Simulation summary

α-Ta₂C (space group P3̄m1) was studied in PBE, where its lattice parameter along the a axis equals 3.124 Å, its length of lattice vector c equals 4.962 Å, its density ρ equals 14.80 g/cm³, its mean NN distance equals 2.197 Å, its smallest first-neighbour distance of tantalum equals 2.197 Å and its longest Ta–neighbour distance in the first coordination sphere equals 2.197 Å. Experiment gives it a = 3.103, c = 4.938 Å (β, hexagonal) and a density of 15.1 g/cm³ (298 K).
TaNb3O8 (space group Pmmm) was studied in SevenNet-0 (machine-learned potential), where its enthalpy of formation equals -2.50 eV atom⁻¹.
Li₂NbSe₂ (space group Fmm2) was studied in AM05, where its electronic density of states near the Fermi level (within about 0.4 eV) equals 0.650 states/eV per atom.
PbGe (space group F-43m) (+1.5% biaxial strain in the (110) plane) was studied in PBE, where its electronic density of states near the Fermi level (within about 0.2 eV) equals 0.206 states/eV per atom, its mean Fermi velocity ⟨v_F⟩ equals 7.585 10⁵ m/s, its E_strain equals 3.280 meV/atom and its mean in-plane stress σ_∥ (positive = tensile) equals 1.106 GPa.
MgPb₂Se₂Te (space group Imm2) ((010) biaxial strain, ε = -0.75%) was studied in MACE-MPA-0 (machine-learned potential), where its average volume per atom equals 28.7 A^3/atom.
Within PBEsol, Ti₂CGe MAX phase (under uniaxial strain of +3% in the [0001] direction) is found to have an average volume per atom of 13.2 A^3/atom.
Within PBE, NiCuAl₂ (space group P4/mmm) is found to have a softest optical mode frequency at q = 0 (negative if unstable) of 144.2 cm⁻¹.
AlN (space group P-6m2) was studied in PET-OMat-S (machine-learned potential), where its average volume per atom equals 8.9 A^3/atom. When AlN (P63mc) is measured, the volume is 10.43 Å³/atom (diffraction).
Within LDA, WO₂F₂ (space group Pmc2₁) ((100) biaxial strain, ε = -2%) is found to have a directionally averaged hole effective mass (harmonic mean) of 1.522 m_0, an E_strain of 13.16 meV/atom and a mean in-plane stress σ_∥ (positive = tensile) of -6.341 GPa.
Within MACE-MPA-0 (machine-learned potential), Fe₂Pt₃Co₃ (space group P4mm) is found to have a softest optical mode frequency at q = 0 (negative if unstable) of 88.31 cm⁻¹.
Within LDA, Ca₂AsVO₆ (space group I4/m) (at the lattice parameters of Ca₂SbVO₆) is found to have a magnetic moment per atom of 0.17 μ_B/atom.
Within vdW-DF-cx, SrPbNb₂O₆ (space group P4/mmm) is found to have an enthalpy of formation of -2.70 eV atom⁻¹.
MnP-type PdSi (P = 1.5 GPa) was studied in PET-OMat-S (machine-learned potential), where its average volume per atom equals 14.9 A^3/atom. In the lab, PdSi (Pnma) at ambient pressure shows a volume of 14.65 Å³/atom (diffraction).
Within PBE+D3(BJ), Pd₂Te₂SeS (space group P3m1) (P3m1 site ordering, fraction of unlike pairs = 25%) is found to have an average volume per atom of 20.6 A^3/atom.
VO₂(R) (AFM stacking of FM (101) layers) was studied in LDA (remark: doubtful: it includes the strain energy of another functional's geometry), where its total energy referenced to the ferromagnetically initialised calculation equals 20.48 meV per V atom.
Within PBE, Cu₂SnBi (space group P6̄m2) (remark: doubtful: it includes the strain energy of another functional's geometry) is found to have an enthalpy of formation of 0.06 eV atom⁻¹.
Ti₂Re₂S₇Se (space group P3m1) was studied in optB88-vdW (remark: doubtful), where its electronic density of states near the Fermi level (within about 0.4 eV) equals 0.575 states/eV per atom.
PdCoTe₂Se₂ (space group P2/m) was studied in PET-OMat-S (machine-learned potential), where its enthalpy of formation equals -0.28 eV atom⁻¹.
Within GW (G0W0@PBE), ordered AlSe₀.₅S₀.₅ (space group P6̄m2) ((0001) biaxial strain, ε = +1.6%) is found to have a computed min. direct gap of 3.210 eV.
Within vdW-DF2, HfGeO4 (space group Pmn21) (on the lattice of HfTiO4) is found to have a computed E_g of 3.36 eV.
Within GFN1-xTB (tight binding), BN (space group Fmm2) ((010) biaxial strain, ε_∥ = +4.5%, ε_⊥ = 0) is found to have an E_strain of 110.4 meV/atom and a mean in-plane stress σ_∥ (positive = tensile) of 37.92 GPa.
Within SevenNet-0 (machine-learned potential), Ba₂TiNbO₆ (space group P3̄m1) is found to have a compression modulus of 79 GPa.
Within PBEsol, simple cubic Sb is found to have an average volume per atom of 28.9 A^3/atom. In experiments on it, the volume is 31.55 Å³/atom (diffraction).
KNa₇B₄O₁₀ (space group P1) was studied in PBE+D3, where its CBM effective mass equals 0.52 m_0.
ordered Sn₀.₇₅Si₀.₂₅C (space group P4̄3m) was studied in PBE, where its enthalpy of formation equals 0.56 eV atom⁻¹.
beta-Mg3As2 (space group P-3m1) (-1% biaxial strain in the (10-10) plane) was studied in PBE, where its directionally averaged hole effective mass (harmonic mean) equals 0.176 m_0.
Within LDA, SnSSe (space group P3̄m1) ((0001) biaxial strain, ε_∥ = -2.4%, ε_⊥ = 0) is found to have an E_strain of 14.71 meV/atom and a mean in-plane stress σ_∥ (positive = tensile) of -4.274 GPa.
Within r2SCAN, a two-dimensional crystal of SnGeBi₄Te₈ is found to have a CBM effective mass of 0.12 m_0.
Ge₂HfSnO₆ (space group I4mm) (P = 6 GPa) was studied in HSE06@PBE, where its computed min. direct gap equals 3.599 eV.
Within PBEsol, ordered NbAs₀.₅P₁.₅ (space group Cm) (remark: without LO-TO splitting) is found to have a highest-frequency Γ mode without LO–TO splitting of 393 cm⁻¹.
trigonal Se (space group P3121) was studied in SevenNet-l3i5 (machine-learned potential) (remark: doubtful: it relaxed to a cell whose proportions differ from the given one's by over 8%), where its compression modulus equals 4 GPa. Experiment gives it a bulk modulus of 8.3 GPa (298 K).
MoCr2Ge6 (space group C222) was studied in PBE, where its average volume per atom equals 14.5 A^3/atom.